First-principles data

At the PET-OMat-S (machine-learned potential) level, cubic sodium metatantalate (Pm-3m, #221) shows an atomic volume of 12.6 Å³/atom. In the lab, it shows a volume of 12.15 Å³/atom (diffraction).

At the rVV10 level, Te2AsPCl2 (Cm, #8) shows a harmonic average of the effective mass of holes over crystal directions of 0.533 m₀, a polycrystalline shear modulus in the Voigt-Reuss-Hill approximation of 19.14 GPa, a polycrystalline Young's modulus (Hill) of 48.30 GPa and a Poisson's ratio νH in the Hill approximation of 0.262.

At the SCAN+rVV10 level, AuSn (P6/mmm) (remark: doubtful) shows a DOS near EF (about ±0.2 eV) of 0.482 states/eV per atom.

According to PET-OMat-S (machine-learned potential), ErAuZn4 (F-43m, #216) has an E_f of -0.26 eV per atom.

At the r²SCAN level, FeCo4Pd (P6/mmm, #191) shows an atomic volume of 11.9 Å³/atom.

At the PET-MAD-S 1.6 (machine-learned potential) level, MnP-type rhodium monogermanide (strained +2.25% in shear between [010] and [001]) shows a strain energy per atom of 1.540 meV per atom and a shear stress τ of 1.492 GPa.

According to PBEsol, PbGeSi3 (Imm2, #44) has an E_f of 0.23 eV per atom.

At the SG4 level, TiNb2Ru4Al (R3m, #160) (R3m ordering, 50% unlike pairs) (remark: doubtful: it includes the strain energy of another functional's geometry) shows an energy relative to the R-3m ordering with 100% unlike pairs of 10.03 meV per atom.

According to HSE06, Ti2RhAl5 (C2/m, #12) has a lowest zone-center optical phonon frequency (negative if imaginary) of -77.91 1/cm.

According to TASK, HgGe2SnS4 (Cmmm) has a theoretical band-gap energy of 0.00 eV.

At the rVV10 level, HfTaS2Se2 (P-3m1, #164) shows a bulk modulus B0 of 41 GPa.

At the HSE06 level, Pt2Al (Pnma, #62) (+2.4% isotropic strain within the (010) plane) shows a theoretical band-gap energy of 0.00 eV.

According to HSE06, carbon diselenide (P42/mnm, #136) has a theoretical minimum vertical band gap of 2.937 eV.

According to evGW@r2SCAN, Ge3Si3N8 (R3, #146) has a theoretical band-gap energy of 5.57 eV.

At the PBEsol+DMFT level, HfMo3C2N2 (R-3m, #166) shows a theoretical band-gap energy of 0.00 eV.

At the PBEsol level, Nb3CrC2N2 (P3m1, #156) shows a DOS near EF (about ±0.2 eV) of 0.520 states/eV per atom, a spin polarization near the Fermi level of 12.09 % and a highest spin moment of any atom of 1.552 μB.